Simulation summary

At the PBE level, the neutral V(Ga) defect in rhombohedral Al3GaO6 (space group R-3, No. 148) (40-site supercell) shows a net μ_spin per cell of 3 Bohr magnetons and a maximum local spin moment of 0.275 Bohr magnetons. At the MACE-MPA-0 (machine-learned potential) level, CuPt-ordered InGaSb2 shows a cell volume per atom of 33 Å3/atom. According to revPBE, the Mo(Al) defect in hexagonal Al3Ir (space group P6_3/mmc, No. 194) (site fraction 1/36) has a DOS near E_F (about ±0.4 eV) of 0.336 states/eV per atom. At the r2SCAN+rVV10 level, the (100) surface of BaCuRuAs2 (space group I-4m2) (4.1 Å film) shows a work function of 4.3 eV. According to PBE, monoclinic Li2GaAlO4 (space group C2/m, No. 12) has an electron band mass of 0.46 mₑ. At the PET-OMAD-S (machine-learned potential) level, a (11-20) slab of trigonal WSiC2 (space group P3m1, No. 156) (6.2 Å thick layer) shows an E_surf of 2.1 J/m². According to PBE, the (010) surface of CoNiGe2 (space group Pmc21) (17.9 Å film) has an E_surf of 1.8 J/m². According to LDA, a (101) slab of C16 Zr2Ni (10.0 Å thick layer) (remark: doubtful: it includes the strain energy of another functional's geometry) has an E_surf of 2.1 J/m². According to PET-OMAD-S (machine-learned potential), a (100) slab of tetragonal Ag2CuIn (space group I-4m2, No. 119) (8.1 Å thick layer) has an E_surf of 1.1 J/m². According to revTPSS, a neutral Sn vacancy in MgCu4Sn (space group F-43m) (24-atom cell) has a DOS near E_F (about ±0.4 eV) of 0.336 states/eV per atom. At the MACE-MPA-0 (machine-learned potential) level, rhombohedral NaSn2As2 (space group R-3m, No. 166) shows an enthalpy of formation of -0.3 eV atom⁻¹. At the r2SCAN+D3(BJ) level, monoclinic Ge2SiN4 (space group Cc, No. 9) shows a calculated max. energy gap near E_F of 3.111 eV and a calculated energy separation between the highest filled and lowest empty states of 3.111 eV. According to r2SCAN, a (001) slab of monoclinic NiAl5 (space group P2/m, No. 10) (13.1 Å thick layer) has a mean nearest-neighbour distance of 2.569 Å, a z_max − z_min of the slab's atomic positions of 11.18 Å and a shortest interatomic distance of 2.510 Å. At the PBEsol level, tetragonal TaWC2 (space group P4/mmm, No. 123) shows a calculated bandgap energy of 0.0 eV. According to PBE, a (11-20) slab of rhombohedral Hf2CN (space group R-3m, No. 166) (6.4 Å thick layer) has a DOS near E_F (about ±0.2 eV) of 0.475 states/eV per atom. At the MACE-MPA-0 (machine-learned potential) level, rock-salt BN shows a cell volume per atom of 5 Å3/atom. Experiment gives BN (F-43m) a volume of 5.91 Å³/atom (diffraction).